{"compound": "CdCl₂", "space_group": "#166", "system": "on the lattice of CdBr2", "method": "PBE+D3(BJ)", "εs": 7.0}
{"compound": "TiMoN", "space_group": "#119", "system": "+1.6% biaxial strain in the (001) plane", "method": "DFT (r2SCAN)", "DOS within ~0.2 eV of EF [states/eV per atom]": 0.521, "energy difference ΔE with respect to the unstrained lattice [meV atom⁻¹]": 7.875, "direction-averaged in-plane stress σip (positive for tension) [GPa]": 6.513}
{"compound": "ordered Ge₀.₅Si₀.₅O₂", "space_group": "#65", "system": "+3% shear strain between [001] and [010]", "method": "rigid-ion Morse (force field)", "energy difference ΔE with respect to the unstrained lattice [meV atom⁻¹]": 2.232, "shearing stress (τ) [GPa]": 2.728}
{"compound": "ordered Ge₀.₂₅Si₀.₇₅", "space_group": "#115", "system": "+3.6% biaxial strain in the (100) plane", "method": "PET-OMAD-S (machine-learned potential)", "remark": "without LO-TO splitting", "highest Γ-point phonon frequency [1/cm]": 462, "measured": "Ge0.25Si0.75 (diamond-type random alloy, Fd-3m): highest zone-centre phonon = 502 cm⁻¹ (film, 300 K, Raman scattering)"}
{"compound": "MgIn₂HfO₆", "space_group": "#164", "system": "+2.25% uniaxial strain along [11-20], other dimensions held", "method": "DFT (r2SCAN)", "min. optical phonon freq. at Γ (imag. as negative) [1/cm]": 69.27, "mean high-frequency relative permittivity": 4.363, "orientationally averaged refractive index in the long-wavelength limit": 2.089}
{"compound": "Ga₂AlAs₂Sb", "space_group": "#156", "system": "+1.5% uniaxial strain along [11-20]", "method": "PBE0+D3(BJ)-ATM", "computed VBM–CBM gap [eV]": 1.17}
{"compound": "Hg₆SeTe₅", "space_group": "#65", "method": "DFT (r2SCAN)", "DOS within ~0.4 eV of EF [states/eV per atom]": 0.492}
{"compound": "ordered CdSe₀.₅Te₀.₅", "space_group": "#156", "method": "bond-order (force field)", "isotropic shear modulus μ (Hill approximation) [GPa]": 17.90, "polycrystalline Young's modulus (Hill) [GPa]": 47.20, "second-order elastic constant C11 [GPa]": 66.01, "second-order elastic constant C12 [GPa]": 35.76, "second-order elastic constant C13 [GPa]": 28.02, "second-order elastic constant C33 [GPa]": 74.80}
{"compound": "Sr₃TiMoO₇", "space_group": "#107", "system": "+0.8% uniaxial strain along [100]", "method": "DFT-PBEsol", "average volume per atom [Å^3/atom]": 13.0}
{"compound": "ordered W₀.₅Mo₀.₅S₁.₅Se₀.₅", "system": "sheet, +0.8% uniaxial strain in its plane, at right angles to a shortest lattice vector", "method": "DFT (r2SCAN)", "remark": "doubtful", "IP [eV]": 6.03}
{"compound": "GaSbSeTe₂", "system": "sheet", "method": "DFT-PBE", "DOS within ~0.2 eV of EF [states/eV per atom]": 0.368}
{"compound": "ordered Bi₂S₀.₅Se₁.₅Te", "system": "sheet", "method": "DFT-PBEsol", "E_vac − E_CBM [eV]": 4.99}
{"compound": "LuTaO₄", "space_group": "#115", "method": "DFT (r2SCAN)", "remark": "doubtful", "CBM effective mass [m0]": 0.73}
{"compound": "WSeS", "space_group": "#187", "method": "PBE+D3(BJ)", "formation energy per atom [eV atom⁻¹]": -0.74}
{"compound": "Sn₂Si₂Ge₃C", "space_group": "#42", "method": "DFT-PBE", "formation energy per atom [eV atom⁻¹]": 0.26}
{"compound": "ordered CuAl₀.₂₅Ga₀.₇₅O₂", "space_group": "#164", "method": "SevenNet-l3i5 (machine-learned potential)", "remark": "without LO-TO splitting", "highest Γ-point phonon frequency [1/cm]": 751}
{"compound": "CeB₃C₃", "space_group": "#160", "method": "DFT (r2SCAN)", "remark": "doubtful", "DOS within ~0.2 eV of EF [states/eV per atom]": 0.277, "spin polarization near EF [%]": 42.49, "maximum atom-resolved spin moment [Bohr magnetons]": 0.595}
{"compound": "ordered In₀.₅Ga₀.₅AlSe₃", "space_group": "#8", "method": "DFT (LDA)", "CBM effective mass [m0]": 0.20}
{"compound": "Cu₂NiO₃", "space_group": "#131", "method": "PET-MAD-S 1.6 (machine-learned potential)", "second-order elastic constant C44 [GPa]": 18.25}
{"compound": "ordered In₀.₂Ga₀.₈P₀.₂As₀.₈", "space_group": "#8", "method": "DFT-PBEsol", "remark": "doubtful: it includes the strain energy of another functional's geometry", "formation energy per atom [eV atom⁻¹]": -0.28}
{"compound": "ordered SnS₁.₂₅Se₀.₇₅", "space_group": "#8", "system": "-1% biaxial strain in the (001) plane", "method": "DFT-PBE", "CBM effective mass [m0]": 0.39}
{"compound": "LaYTe6", "system": "sheet, +1.5% biaxial strain in its plane", "method": "WC", "remark": "doubtful", "DOS within ~0.2 eV of EF [states/eV per atom]": 0.291}
{"compound": "TiPI", "space_group": "P3m1", "system": "at 1 GPa", "method": "r²SCAN+rVV10", "average volume per atom [Å^3/atom]": 23.9}
{"compound": "Ga₂Se₃", "space_group": "#178", "system": "at 3 GPa", "method": "DFT-PBEsol", "cell parameter a [Å]": 6.549, "c [Å]": 18.42, "ρ_calc [g/cm3]": 5.479, "average nearest-neighbor distance [Å]": 2.368, "minimum first-shell distance around Se [Å]": 2.343, "distance from selenium to the furthest atom in its first coordination sphere [Å]": 2.474}
{"compound": "Li₂SbOF₅", "space_group": "#144", "system": "-1.6% biaxial strain in the (0001) plane", "method": "DFT-PBE", "average volume per atom [Å^3/atom]": 11.2}
{"compound": "OsAl2", "space_group": "I4/mmm", "method": "DFT-PBEsol", "min. optical phonon freq. at Γ (imag. as negative) [1/cm]": 252.2}
{"compound": "Rb2Sn2O5", "space_group": "P4/mmm", "method": "DFT-PBE", "remark": "without LO-TO splitting", "highest Γ-point phonon frequency [1/cm]": 652}
{"compound": "VCl3", "system": "sheet, +2.4% biaxial strain in its plane", "method": "DFT (LDA)", "electron work function [eV]": 6.00}
{"compound": "Ta3Mo5", "space_group": "Pmmm", "method": "DFT (LDA)", "formation energy per atom [eV atom⁻¹]": -0.13}
{"compound": "α-SnCN₂H₅I₃", "space_group": "#38", "system": "+1.5% uniaxial strain along [010]", "method": "DFT (r2SCAN)", "average volume per atom [Å^3/atom]": 21.6, "measured": "unstrained SnCN2H5I3 (Amm2): volume = 21.13 Å³/atom (340 K, diffraction)"}
{"compound": "MnTi₂O₄", "space_group": "#227", "system": "+3% uniaxial strain along [001]", "method": "PET-OMat-S (machine-learned potential)", "average volume per atom [Å^3/atom]": 11.7}
{"compound": "TaRuCoAl", "space_group": "#99", "system": "at 4 GPa", "method": "DFT-PBEsol", "remark": "without LO-TO splitting", "highest Γ-point phonon frequency [1/cm]": 385}